Computed values

Task: estimate the HSE06@PBE result for w-BN (P63mc) (-1% uniaxial strain along [1-100]).
Answer: calculated lowest direct band-gap energy E_dir 10.14 eV
As measured, BN (hexagonal (layered), P63/mmc) has a smallest direct gap of 6.42 eV (film, 300 K, photocurrent excitation spectroscopy).

Q: What does HSE06@PBE give for MoSeS (P-6m2)?
A: The calculated lowest direct band-gap energy E_dir is 1.961 eV.

Task: estimate the LDA result for CdSO4 (Cmcm) (on the lattice of CaSO4).
Answer: calculated lowest direct band-gap energy E_dir 3.584 eV

Task: estimate the HSE06@PBE result for hexacelsian (BaAl2Si2O8) (P-3).
Answer: calculated lowest direct band-gap energy E_dir 6.897 eV

Q: What does HSE03 give for HgSO4 (Pmn21) (on the lattice of CdSO4)?
A: The calculated lowest direct band-gap energy E_dir is 3.705 eV.

Q: What does GW (G0W0@LDA) give for cubic K3Sb (Fm-3m) (at 4 GPa)?
A: The calculated lowest direct band-gap energy E_dir is 2.853 eV.
In the lab, K3Sb (cubic, Fm-3m) shows a band gap of 1.4 eV (p-type photocathode).

Task: estimate the r2SCAN result for In3PAs2 (Imm2).
Answer: calculated lowest direct band-gap energy E_dir 0.166 eV
Experimentally, In3PAs2 (alloy, F-43m) has a band gap of 0.7 eV (0 K, transmission edge and photoluminescence).

Q: What does rev-vdW-DF2 give for HfS2 (P63mc)?
A: The calculated lowest direct band-gap energy E_dir is 1.919 eV.